When TiVO4 (space group #119) (+2% biaxial strain in the (110) plane, other dimensions held) is calculated with PBEsol+U, the net moment is 0.17 μB/atom.

We ran PBE+U on AgMnF3 (space group #148) and found that its net moment is 0.00 μB/atom.

We ran revPBE on isoferroplatinum (Pt3Fe) (remark: not the ground state) and found that its net moment is 1.09 μB/atom. In experiments on Pt3Fe (disordered fcc, Fm-3m), the saturation moment per atom is 1 μB (disordered by cold working, low temperature).

We ran DFT (PBE) on Cr23C6-type Ni20Al3B6 and found that its net moment is 0.00 μB/atom.

When Y2Co3Si5 (space group #15) is calculated with DFT (PBE), the net moment is 0.03 μB/atom.

When TaReS3Se (space group #156) is calculated with DFT-LDA, the net moment is 0.00 μB/atom.

We ran PBE+U on GdIr4As6 (space group #15) and found that its net moment is 0.64 μB/atom.

When Fe2CoPt (space group Pmmm) is calculated with DFT (PBEsol), the net moment is 1.80 μB/atom.

We ran DFT (PBEsol) on WVSe4 (space group P-6m2) (on the lattice of WMoSe4) and found that its net moment is 0.15 μB/atom.

When FeCoPdNi (space group #47) (+2.4% shear strain between [001] and [100]) is calculated with DFT (PBE), the net moment is 1.38 μB/atom. As measured, unstrained Fe0.25Co0.25Ni0.25Pd0.25 (alloy, Fm-3m) has a saturation moment per atom of 1.458 μB (50 K, isothermal magnetization curve).

When CuTi4AlSe8 (space group #216) is calculated with DFT (PBE), the net moment is 0.17 μB/atom.

We ran DFT (PBEsol) on PdNi (space group P-6m2) (+0.75% biaxial strain in the (10-10) plane) and found that its net moment is 0.54 μB/atom.

When Lu3ScCo2 (space group #227) is calculated with DFT (PBE), the net moment is 0.00 μB/atom.

When Ru2CoSn (space group Fm-3m) is calculated with r2SCAN meta-GGA, the net moment is 1.00 μB/atom.

We ran AM05 on Mn2PtNi5 (space group #123) and found that its net moment is 1.15 μB/atom.

When Ba6Mn5O15 (space group R3) is calculated with r2SCAN meta-GGA, the net moment is 0.19 μB/atom.

When bcc cobalt metal is calculated with r2SCAN meta-GGA, the net moment is 1.85 μB/atom. As measured, it has a saturation moment per atom of 1.41 μB (bcc).

When Al5Co2MnPtNi (space group #6) is calculated with DFT (PBEsol), the net moment is 0.10 μB/atom.

When CoFe (space group #65) (-3% biaxial strain in the (001) plane) is calculated with revPBE, the net moment is 2.22 μB/atom. In experiments on unstrained CoFe (CuZn type, Pm-3m), the saturation moment per atom is 2.35 μB (0 K, ordered state).

We ran DFT (PBEsol) on B1 ferrous oxide (+1% biaxial strain in the (001) plane) and found that its net moment is 2.00 μB/atom.

We ran DFT-LDA on Fe2CoNi (space group #63) (on the lattice of Fe2CoPd) and found that its net moment is 1.99 μB/atom.

When CoZnTe2 (space group #156) is calculated with DFT (PBE), the net moment is 0.51 μB/atom.

When CaHoPd2 (space group Fm-3m) is calculated with DFT (PBEsol) (remark: not the ground state), the net moment is 0.91 μB/atom.

We ran DFT (PBEsol) on MoCoNi (space group #107) and found that its net moment is 0.38 μB/atom.